NbSe2Br2 [P-1] / HSE / calculated direct gap Eg^dir: 1.91 eV
lanthanum copper bismuth antimonide (LaCuBiSb) [P4/nmm] / r²SCAN / mean atomic volume: 26.0 Å^3/atom
CaPb(OH)4 [P2/m], (100) face / r²SCAN+rVV10 / IP: 3.81 eV
LuNiC2 [Amm2], (102) surface, no spin / r²SCAN+rVV10 / specific surface energy: 2.08 J m-2
tetragonal NbO(PO4) / r²SCAN / crystal density: 4.00 g/cm³ / energy relative to the most stable decomposition products: -37 meV atom⁻¹ / cohesive energy: 6.12 eV atom⁻¹
ZSM-22-type SiO2 (TON) with 3 CH2 linkages / PBE perturbation theory for the electronic part and Born charges, with r²SCAN-D4 force constants / εs: 3.63
Si: the Si(001) surface with 2 P, 1 Si and 1 H added, structure 8fa70a / our DFT code (PBEsol) / energy difference ΔE with respect to the starting configuration: -2.50 eV
Pt2HgIn [I4/mmm], (103) surface / GGA-PBE / specific surface energy: 0.51 J m-2
UO2Br2 [Pmna] / r²SCAN+rVV10 / mean atomic volume: 25.2 Å^3/atom
Ca-Y-Pd compound CaY2Pd2 [C2/m], H at an interstitial site (H(i)) / r²SCAN / Eb of one added H atom: 1.06 eV / partial atomic volume of a single added H atom: -0.7 Å^3
sodium zirconium chloride (Na2ZrCl6) [R-3], (0001) face / band alignment in G0W0 (on r²SCAN's bands) / G0W0 ionization potential: 9.98 eV / electron affinity χ of the lowest-energy surface from G_0W_0: 3.42 eV
LiSrAlF6 (LiSAF) / an estimate of Eu²⁺'s light (r²SCAN+U ΔSCF and a learned potential's force constants, scaled to measurement) / Eu²⁺ 5d-4f PL energy (est.): 3.25 eV
barium aluminum silicide (Ba3Al2Si2) [Immm] / r²SCAN / heat of formation: -0.46 eV atom⁻¹
675 °C-annealed WS2 with a MoS2 content of 20% and tantalum doping of 10^16.8 cm⁻³ (growth conditions: 1100 °C, anion share 0.6, 10^−4 bar hydrogen) / VASP (PBEsol with hybrid band edges) (remark: hydrogen from H2 or its compound with the anion, whichever gives it the lower chemical potential) / log10 of the free hole concentration p in cm⁻³: 16.09 / supersaturation in energy terms: -1.76 eV
Y2MgNi2 [P4/mbm], (221) surface, no spin / r²SCAN / specific surface energy: 1.29 J m-2
cubic BaSi2, (100) face / GGA-PBE / specific surface energy: 0.70 J m-2
Yb-Sc-Au compound YbScAu2 [Fm-3m], (110) face / r²SCAN+rVV10 / work function φ: 3.39 eV
cesium thorium nitride (CsTh2N3) [P-3m1] / r²SCAN+rVV10 / crystal density: 8.65 g/cm³ / energy relative to the most stable decomposition products: 29 meV atom⁻¹ / cohesive energy: 6.12 eV atom⁻¹
gadolinium lutetium aluminum oxide (GdLuAl2O6) [Pmn2_1], H at an interstitial site (H(i)) / r²SCAN / change in total magnetic moment of the cell on adding one H atom: -1 μB
mercury cadmium chloride (HgCd2Cl6) [R-3m] / r²SCAN+rVV10 / magnetic moment per atom: 0.00 μB/atom
sodium oxide (Na2O) [Fm-3m] / HSE / calculated band-gap energy: 3.50 eV
Cu2ZnSiS4 [Pnma] / r²SCAN+rVV10 / crystal density: 4.00 g/cm³ / cohesive energy: 4.03 eV atom⁻¹ [experiment: Cu2ZnSiS4 (orthorhombic, Pmn21): density 3.94 g/cm³]
K4TeI2 [P-3m1] / HSE / calculated direct gap Eg^dir: 3.38 eV
BaYBi [I4/mmm], (001) surface / GGA-PBE / work function φ: 1.84 eV